Within DFT-PBEsol, As substituting for Te (site 2 of 2) in CsRbIn2Te4 (space group C2) (1 in 16) is found to have a unit-cell parameter a of 8.633 angstrom, a cell length b of 12.23 angstrom, a c of 7.039 angstrom, a ⟨d⟩ from the doped site to its 2 NNs of 2.644 angstrom and an atomic volume change ΔΩ/Ω0 of -1.791 %.

Within DFT-PBEsol, the (010) surface of Li2CuO2 (space group Immm) (5.5 Å film) is found to have an electronic DOS in a window of about ±0.2 eV centered on the Fermi energy of 0.680 states/eV per atom.

Within DFT (LDA), the (001) surface of In (space group I4/mmm) (13.6 Å film) is found to have an electronic DOS in a window of about ±0.2 eV centered on the Fermi energy of 0.462 states/eV per atom.

ordered Hg₀.₅Zn₀.₅Se (space group No. 156) was studied in PET-OMAD-S (machine-learned potential), where its shear modulus (VRH average) equals 19.08 GPa, its aggregate Young's modulus Y (VRH) equals 51.30 GPa, its single-crystal elastic constant C11 equals 77.39 GPa, its single-crystal elastic constant C12 equals 43.48 GPa, its single-crystal elastic constant C13 equals 38.65 GPa and its single-crystal elastic constant C33 equals 100.9 GPa.

The (010) surface of MgLa2TiO6 (space group P21/c) (8.5 Å film) was studied in SevenNet-0 (machine-learned potential), where its γ_surf equals 0.97 J m⁻².

Within PET-OMat-S (machine-learned potential), the (11-20) surface of TiHfCN (space group R3m) (4.7 Å film) is found to have a γ_surf of 3.16 J m⁻².

A (010)-oriented slab of CaF₂ (around 8 angstroms thick, outermost fluorine swapped out for chlorine) was studied in DFT-PBE, where its ionization energy equals 6.82 eV.

KLiIBr (space group No. 8) was studied in DFT-PBEsol, where its density ρ equals 3.478 g/cm^3, its average nearest-neighbor distance ⟨dNN⟩ equals 2.997 angstrom and its average distance from K to its 6 nearest neighbors equals 3.317 angstrom.

Within DFT-HSE06, CoFe₇N₂ (space group No. 123) is found to have a largest atomic spin magnetic moment of 3.171 μB.

Within PBE+D3(BJ), a 2D sheet of WMoS₃Se (space group No. 6) (layer number N = 1) (remark: doubtful) is found to have an ionization energy of 5.81 eV.

Within DFT-PBE, CsAgF3 perovskite (space group I4/mcm) is found to have an atomic volume of 19.0 Å³ per atom. In the lab, it shows a volume of 17.94 Å³/atom (diffraction).

A P_S center in NbWS₂Te₂ (space group No. 187) (dopant: P, 12.5%) was studied in rev-vdW-DF2, where its electronic DOS in a window of about ±0.4 eV centered on the Fermi energy equals 0.559 states/eV per atom.

ordered Ga₀.₂Al₀.₈P(100) (space group No. 44) (slab thickness = 5.8 Å) was studied in HSE06@PBE, where its computed direct gap Eg,dir equals 1.284 eV.

Mn₃Al (space group No. 225) was studied in MACE-MPA-0 (machine-learned potential) (remark: not the ground state), where its atomic volume equals 11.9 Å³ per atom.

TiHf₂NbC₄(010) (space group No. 12) (slab thickness = 7.9 Å) was studied in DFT-PBE, where its workfunction equals 3.37 eV.

β-Si₃N₄(0001) (space group No. 176) (slab thickness = 7.3 Å) was studied in RPBE (remark: doubtful: it includes the strain energy of another functional's geometry), where its γ_surf equals 2.46 J m⁻². As measured, Si3N4 (phase not stated) has a mean surface energy of 1.8 J/m² (clean powder surface).

InGaAl₂N₄ (space group No. 6) was studied in DFT-PBE, where its unit-cell parameter a equals 5.304 angstrom, its cell length b equals 3.247 angstrom and its c equals 5.661 angstrom.

Within PBE+D3(BJ), Sn substituting for In (site 4 of 5) in In5AlN6 (space group P3m1) (6.67% Sn) is found to have a computed E_gap (HOMO-LUMO) of 0.000 eV.

A Bi_Te center (site 2 of 2) in Zr₂SSe₂Te (space group No. 156) (1 of 8 replaced) was studied in PBE+D3(BJ), where its electronic DOS in a window of about ±0.4 eV centered on the Fermi energy equals 0.494 states/eV per atom.

A neutral V_Pd center (12-fold site) in Pd₅CdSe (space group No. 123) (28-atom cell, chemical potentials of the pure elements) was studied in PET-OMat-S (machine-learned potential), where its formation energy equals 1.13 eV.

Within MACE-MPA-0 (machine-learned potential), InAlO3 (space group R32) is found to have a K0 of 186 GPa.

Within DFT (LDA), a Sc_Ta center in 1T-TaS₂ (dopant: Sc, 25%) is found to have an electronic DOS in a window of about ±0.4 eV centered on the Fermi energy of 0.332 states/eV per atom.

The (010) surface of NaHS (space group P21/m) (9.0 Å film) was studied in DFT-PBEsol, where its γ_surf equals 0.28 J m⁻².

The (11-20) surface of Cd2NF (space group R-3m) (3.5 Å film) was studied in DFT-PBEsol, where its workfunction equals 4.60 eV.